## Fr2Rb2CuAg3Te4 [Cm]
SCAN+rVV10 results
computed band gap: 0.50 eV

## CsInH₄ [F4̄3m, #216]
r²SCAN+D3(BJ) results
computed band gap: 4.59 eV

## Cu₂Au₂SnPbO₄ [C2, #5]
HISS+SOC results
computed band gap: 1.74 eV

## PNO2F6 [Cmmm], at 0.5 GPa
HISS results
computed band gap: 6.54 eV

## famatinite In₀.₂₅Ga₀.₇₅As, under an applied pressure of 3 GPa
v2-sregTM results
computed band gap: 0.81 eV
experiment: In0.25Ga0.75As (alloy, F-43m): band gap = 1.18 eV (film, strained on GaAs, optical measurement)

## Y4AgZn [P4/mmm]
r2SCAN results
computed band gap: 0.00 eV

## Ca₆AgAuAl₄ [I4/mmm, #139]
PBEsol results
computed band gap: 0.00 eV

## Ir4P4Te3S [R3], -1.5% biaxial strain in the (0001) plane
MGGAC results
computed band gap: 1.29 eV

## Ba₂Br₅ [Ibam, #72], -1.5% (001) biaxial strain
HSE06 results
computed band gap: 0.00 eV

## TiTe (titanium(II) telluride) [Pnma, #62]
HSE06 results
computed band gap: 0.00 eV

## TaRuCoMg [F4̄3m, #216], keeping the TaRuCoZn lattice
HISS results
computed band gap: 0.00 eV

## V₂Al₃ [P1̄, #2]
WC results
computed band gap: 0.00 eV

## Ca₂Ta₂O₇ (calcium pyrotantalate) [Fd3̄m, #227], under an applied pressure of 5 GPa
r²SCANh results
computed band gap: 3.58 eV

## wurtzite-derived beryllium silicon nitride, +0.8% (001) biaxial strain
GW (G0W0 from r²SCAN) results
computed band gap: 7.02 eV

## Pd₃PtSn₄ [Pm, #6]
HSE06 results
computed band gap: 0.00 eV

## HgGa2S2Se2 [C2]
ωB97X results
computed band gap: 6.41 eV

## Zr2VMo2 [R-3m], on the lattice of Ti2VMo2
HISS results
computed band gap: 0.00 eV

## CsCdTlCl₆ [P312, #149], +1.5% (0001) biaxial strain
PBEsol results
computed band gap: 2.40 eV

## Co₄FeRu₃ [Im3̄m, #229]
PBEsol results
computed band gap: 0.00 eV

## scheelite scandium orthovanadate, -1% (110) biaxial strain
DD-RSH-CAM results
computed band gap: 4.95 eV
experiment: unstrained ScVO4 (I41/amd): optical gap = 3.49 eV (77 K, lowest band of the luminescence excitation spectrum)

## ordered Mg₀.₂Zn₀.₈Se [I4̄, #82]
HSE12s results
computed band gap: 2.83 eV

## Ti3Pt2Au [P4/mmm]
HSE06 results
computed band gap: 0.00 eV

## Sr₄N₂HI [R3̄m, #166]
PBE0+SOC results
computed band gap: 3.60 eV

## Ba2CN2BrCl [Cm]
r2SCAN results
computed band gap: 4.37 eV